According to PBEsol, CNb2Sb MAX phase (remark: without LO-TO splitting) has an ω_max(Γ) of 618 cm-1.

According to r²SCAN, orthorhombic GeSi2 (#74) (uniaxially strained by -0.5% along [010]) (remark: without LO-TO splitting) has an ω_max(Γ) of 506 cm-1.

According to HSE06, ZnSiSb2 (I-42d) (+0.5% biaxial strain in the (100) plane) (remark: without LO-TO splitting) has an ω_max(Γ) of 349 cm-1.

According to rev-vdW-DF2, 2H-tungsten diselenide (#194) (+1.5% isotropic strain within the (0001) plane) (remark: without LO-TO splitting) has an ω_max(Γ) of 296 cm-1. In the lab, unstrained WSe2 (P63/mmc) shows a highest zone-centre phonon of 310 cm⁻¹ (resonant Raman scattering).

At the HSE06 level, rhombohedral CdPb4STe4 (#166) (uniaxially strained by +2% along [1-100]) (remark: without LO-TO splitting) shows an ω_max(Γ) of 190 cm-1.

At the PBEsol level, orthorhombic As4PdSr3 (#71) (+2.4% isotropic strain within the (001) plane) (remark: without LO-TO splitting) shows an ω_max(Γ) of 229 cm-1.

At the HSE06 level, triclinic AlHg2I4In (#1) (+0.75% isotropic strain within the (001) plane) (remark: without LO-TO splitting) shows an ω_max(Γ) of 337 cm-1.

According to rVV10, 3R-tantalum disulfide (+2% isotropic strain within the (0001) plane) (remark: without LO-TO splitting) has an ω_max(Γ) of 379 cm-1. As measured, unstrained TaS2 (2H, P63/mmc) has a highest zone-centre phonon of 404 cm⁻¹ (single crystal, 300 K, Raman spectroscopy).